DFT results

DFT-PBEsol predicts that Ta2MoC3 (tantalum molybdenum carbide) in P-3m1 has a volume of 10.7 Å³ per atom.
PBE+D3(BJ) predicts that MgHgCl4 (magnesium mercury chloride) in P-4m2 has a volume of 27.1 Å³ per atom.
rev-vdW-DF2 predicts that tetratin triphosphide in R-3m (+0.75% uniaxial strain along [11-20]) has a volume of 25.0 Å³ per atom.
rigid-ion Morse (force field) predicts that SnGe3O8 in Pmmm (-3% biaxial strain in the (001) plane) has a volume of 9.6 Å³ per atom.
DFT (LDA) gives CsNaCl2 (cesium sodium chloride) in R-3m a volume of 28.6 Å³ per atom.
DFT-r2SCAN gives ScTlSe2 (scandium thallium selenide) in R-3m (-1.2% uniaxial strain along [0001]) a volume of 26.1 Å³ per atom.
PBE+D3(BJ) predicts that SnTaS2Se2 in P-6m2 has a volume of 21.6 Å³ per atom.
DFT-r2SCAN gives HfSc3N4 (hafnium scandium nitride) in Pm-3m (+3% uniaxial strain along [001]) a volume of 11.6 Å³ per atom.
In the lab, unstrained AgAl (R-3m) shows a volume of 17.18 Å³/atom (diffraction). PET-MAD-S 1.6 (machine-learned potential) gives the Ag-Al compound AgAl in Pmmn (+1.2% biaxial strain in the (010) plane) a volume of 16.6 Å³ per atom.
In experiments on unstrained Ag2KPS4 (I-42m), the volume is 22.56 Å³/atom (diffraction). PET-MAD-S 1.6 (machine-learned potential) gives Ag2KPS4 in I-42m (+1% biaxial strain in the (100) plane) a volume of 22.9 Å³ per atom.
DFT-PBEsol predicts that MgZn7O8 (magnesium zinc oxide) in C2/m has a volume of 9.7 Å³ per atom.
As measured, WSe2 (P63/mmc) has a volume of 20.26 Å³/atom (diffraction). PET-OMAD-S (machine-learned potential) gives WSe2 in P42/mnm a volume of 21.0 Å³ per atom.
Experimentally, BaTiO3 (R3m) at ambient pressure has a volume of 12.83 Å³/atom (diffraction). rigid-ion Morse (force field) predicts that rhombohedral barium titanium oxide (at 10 GPa) (remark: doubtful) has a volume of 12.1 Å³ per atom.
rev-vdW-DF2 predicts that SnHgS2 (tin mercury sulfide) in R3m has a volume of 26.2 Å³ per atom.
rev-vdW-DF2 gives the La-In compound LaIn3 in Pm-3m a volume of 27.3 Å³ per atom.
CHGNet 0.3.0+D3(BJ) (machine-learned potential) gives Ga2AlN3 in P3m1 (at 12 GPa) a volume of 10.5 Å³ per atom.